{"compound": "Mg₆HgMnO₈", "space_group": "P4/mmm", "method": "r²SCAN+U", "net magnetic moment μ [μB per atom]": 0.00}
{"compound": "chalcopyrite BeSnAs₂", "space_group": "I4̄2d", "method": "an optimally tuned hybrid with spin-orbit coupling", "calculated energy gap [eV]": 1.26}
{"compound": "orthorhombic Pb₂Sb₂O₇", "space_group": "Ima2", "method": "r2SCAN meta-GGA", "formation energy per atom [eV atom⁻¹]": -1.50}
{"compound": "Mo₅Ge₃(100) slab", "space_group": "I4/mcm", "method": "DFT (PBEsol)", "work function Φ [eV]": 4.14}
{"compound": "ErZn₂", "space_group": "Imma", "method": "r2SCAN meta-GGA", "clean-limit coherence length (r2SCAN) [nm]": 1426, "London magnetic penetration depth of the defect-free crystal from r2SCAN [nm]": 54, "λ⟨ω²⟩ (r2SCAN) [meV²]": 77, "r2SCAN logarithmically averaged phonon energy ħω_log [meV]": 11.5}
{"compound": "monoclinic Cu₂SiS₃", "method": "HSE06 hybrid DFT", "calculated minimum vertical gap between the valence and conduction bands [eV]": 2.48, "lab value": "band gap = 2.56 eV (powder)"}
{"compound": "CaPtP(120) slab", "space_group": "Pmc2₁", "method": "r²SCAN+rVV10", "specific surface energy [J m-2]": 1.40}
{"compound": "GeO₂(111) slab", "space_group": "Fdd2", "method": "r2SCAN meta-GGA", "specific surface energy [J m-2]": 0.63}
{"compound": "Pr₄AgTe₃", "space_group": "Cmmm", "method": "r²SCAN+rVV10", "phonon mean free path at 50% cumulative lattice thermal conductivity at 300 K (BTE, r2SCAN) [nm]": 32.8, "relative weight of four-phonon processes in the scattering of heat-conducting phonons at 300 K (r2SCAN Boltzmann transport) [%]": 11.9}
{"compound": "Ca5CdO6", "space_group": "C2/m", "method": "DD-r²SCANH with spin-orbit coupling", "calculated energy gap [eV]": 6.02}
{"compound": "La₂SI₂", "space_group": "R3̄m", "method": "r²SCAN, for the best-conducting or the mean polarisation", "remark": "above a zero of ε1 at 0.19 eV that is too damped to count", "lowest plasmon energy ħω_p (highest-conductivity or averaged polarization) [eV]": 1.81}
{"compound": "Ag2InAlSe2S2", "space_group": "C2", "system": "(11-1) surface", "method": "r2SCAN meta-GGA", "specific surface energy [J m-2]": 0.39}
{"compound": "Sc₂GeTe₄", "space_group": "R3̄m", "method": "HSE06 hybrid DFT", "calculated minimum vertical gap between the valence and conduction bands [eV]": 1.62, "calculated band gap in the presence of spin-orbit coupling [eV]": 1.24, "theoretical density [g/cm3]": 5.30, "signed distance to the hull of all other phases (positive above) [meV atom⁻¹]": 78}
{"compound": "Mg₂CdS₃", "space_group": "Fdd2", "method": "a photodiode's simulation (drift-diffusion, with HSE06's gap and AMSET on r²SCAN's bands)", "remark": "for evenly absorbed light, since the calculation absorbs none", "photodetector bandwidth [GHz]": 7.57, "saturation current density J_sat [A/cm²]": 2290.5}
{"compound": "PrIr₃B₂", "space_group": "P6/mmm", "method": "r²SCAN with the coupling to phonons", "r2SCAN Sommerfeld coefficient [mJ/(mol K²)]": 10.72}
{"compound": "β1-NiZn", "space_group": "P4/mmm", "method": "r2SCAN meta-GGA", "average volume per atom [Å^3/atom]": 11.6, "lab value": "volume = 12.19 Å³/atom (diffraction)"}